DFT results

compound; space group; system; theory; remark; formation enthalpy [eV atom⁻¹]; measured
SSe₃SnTa; #156; -; optB88-vdW; doubtful: it includes the strain energy of another functional's geometry; -0.64; -
Mo₂STe₃; #156; P3m1 order with 18% unlike pairs; LAK; doubtful: it includes the strain energy of another functional's geometry; -0.35; -
BaLuO6I; P312; -; DFT (PBEsol); doubtful; -2.06; -
KO₃Ru; #148; -; SCAN; doubtful: it includes the strain energy of another functional's geometry; -1.41; -
Al₅Fe₄Pd; #123; -; r2SCAN meta-GGA; doubtful: it includes the strain energy of another functional's geometry; -0.31; -
C₃Ge₇Si₂; #156; -; PET-OMAD-S (machine-learned potential); -; 0.44; -
wurtsalt ZnZrN2; P3m1; -; DFT (PBEsol); -; -1.02; -
Bi₂Cs₄KRb; #189; -; HSE06 hybrid DFT; -; -0.42; -
B₂CoW₂; #127; -; DFT (PBEsol); -; -0.42; -
CoGe; P63/mmc; started as P63/mmc; DFT-LDA; doubtful: it includes the strain energy of another functional's geometry; -0.27; -
Cd₃MgS₁₀Zn₆; #6; -; BLYP; doubtful: it includes the strain energy of another functional's geometry; -0.84; -
YNi2Zn; Pmma; -; SevenNet-0 (machine-learned potential); -; -0.44; -
CaPdPb4; Cmcm; -; r2SCAN meta-GGA; -; -0.33; -
Se₆Te₄Zr₅; #164; -; rVV10; -; -1.12; -
Pb4HgSeTe4; I4/mmm; -; r2SCAN meta-GGA; -; -0.41; -
A15 Nb3Pt; Pm-3n; -; HSE06 hybrid DFT; -; -0.51; -
pentaerythritol (C₅H₁₂O₄); -; -; SCAN; doubtful: it includes the strain energy of another functional's geometry; -0.55; formation enthalpy = -920.5 kJ/mol (combustion calorimetry)
KLi₂Na₂Rb₃Te₄; #42; -; SCAN; doubtful: it includes the strain energy of another functional's geometry; -1.17; -
AsLa₂Se; #69; -; r2SCAN+SOC; doubtful: it includes the strain energy of another functional's geometry; -2.11; -
Au₂Br₆Te; #148; -; MACE-MPA-0+D3(BJ) (machine-learned potential); -; -0.40; -
Li₂SiZn; #216; -; vdW-DF-cx; -; -0.28; -
LuMg₃N₃O₃Sc₂; #12; -; r2SCAN+D3(BJ); -; -2.53; -
Ag₃Au₄In₃Sn₂; #160; -; r2SCAN meta-GGA; -; -0.10; -
CdAg3; P63/mmc; -; r2SCAN meta-GGA; -; -0.04; -
As₂GeMg₂P₂Si; #5; C2 order with 50% unlike pairs; DFT (PBEsol); -; -0.30; -
Co₄Mo₃; #139; -; r2SCAN meta-GGA; -; 0.31; -
CuPS3; C2/m; C2/m order with 43% unlike pairs; r2SCAN meta-GGA; doubtful: it includes the strain energy of another functional's geometry; -0.04; -
GePd₂Si; #4; -; r2SCAN meta-GGA; -; -0.31; -
Ca₂IrO₆Zn; #12; -; r2SCAN meta-GGA; -; -2.00; -
Eu2BiSb2; Immm; -; DFT (PBEsol); -; -0.86; -
FeNi₃S₄; #215; -; r2SCAN meta-GGA; doubtful; -0.48; -
BaMn₂NP; #63; -; WC; "not the ground state; doubtful: it includes the strain energy of another functional's geometry"; -0.55; -